[r²SCAN+rVV10] Sr2Ni2Si in R-3m: unscreened Drude ħω_p = 4.67 eV, minimum unscreened ħω_p over polarizations = 2.18 eV, lowest plasmon energy ħω_pl = 11.26 eV, −Re(ε)/Im(ε) at a wavelength of 633 nm = 0.37, total solar absorptance of an opaque surface = 42 %, VLT (10 nm film) = 50 %
[r²SCAN] L12 ytterbium trialuminide (remark: metallic, and in good metals electrons carry most of the heat): Pugh's ductility index (B/G) = 1.06, speed of sound (longitudinal) = 5.49 km s⁻¹, transverse sound velocity = 3.55 km s⁻¹, average sound velocity = 3.89 km s⁻¹, θ_Debye = 438 K, κL,min = 1.0 W/m-K; vs observed: longitudinal speed of sound = 5.88 km/s (polycrystal, 295 K, resonant ultrasound spectroscopy), transverse speed of sound = 3.67 km/s (polycrystal, 295 K, resonant ultrasound spectroscopy), Debye temperature = 453 K (polycrystal, from elastic constants, room-temperature sound speeds from resonant ultrasound spectroscopy)
[r²SCAN] cubic PdIr5S8 in F-43m: average QTAIM atomic volume of Pd = 19.8 Å³, average QTAIM atomic volume of Ir = 16.6 Å³, average QTAIM atomic volume of S = 17.3 Å³
[r²SCAN] monoclinic Ca3NiZn3 in C2/m: lightness (L*) = 84, CIELAB a* = -2, yellowness (b*) = 3, CIELAB chroma C* = 3
[r²SCAN+rVV10] C11H16Cl2CuN4 in P-1: formation energy per atom = -0.2 eV/atom
[r²SCAN] rhombohedral Sc3MoAl8 in R3m: average volume per atom = 17 Å^3/atom
[r²SCAN+rVV10] hexagonal NbMoSe4 in P-6m2: bulk elastic modulus = 48 GPa
[r²SCAN] tetragonal Ta4Al5 in I4/mmm: distance between nearest aluminum atoms = 2.74 Å, first-neighbor distance r(Ta–Al) = 2.75 Å
[r²SCAN] rhombohedral Ta6Mo in R-3m: elastic shear modulus = 67.5 GPa, Young modulus = 183 GPa, Poisson coefficient = 0.36, ρ = 15.9 g/cm3, B = 211 GPa, universal anisotropic index = 0.01
[r²SCAN] hexagonal Sc8IrGa3 in P63mc: ε2 at 3 eV excluding the intraband (Drude) term = 13, ε2 at 5 eV excluding the intraband (Drude) term = 7.2
[r²SCAN] VIr3 in Pm-3m: elastic shear modulus = 234 GPa, Young modulus = 574 GPa, Poisson coefficient = 0.23, ρ = 18.9 g/cm3, B = 349 GPa, universal anisotropic index = 0.29
[r²SCAN] HfZrMnCo in P4mm: electronic density of states N(EF) with SO coupling = 0.72 per eV per atom, cohesive energy including spin-orbit coupling = 5.05 eV/atom
[HSE06] tetragonal Ba2LuUO6 in I4/m: calculated direct gap Eg^dir = 4.06 eV
[r²SCAN] tetragonal TaCo3In2 in P4/mmm: average volume per atom = 15 Å^3/atom
[r²SCAN shifted to the HSE06 gap] tetragonal LaTaN2S in P4mm: calculated optical absorption onset relative to Eg = 0.67 eV, direct optical absorption onset E_onset at 10 μm⁻¹ = 2.86 eV, α_direct at λ = 589 nm = 0.40 per μm, photovoltaic efficiency limit of a 0.5 μm film from direct optical transitions = 13.8 %
[r²SCAN] TlZnSbF6 in P3: in-plane (ab) hole effective mass = 10 m_0, c-axis hole mass mh,c = 4.1 m_0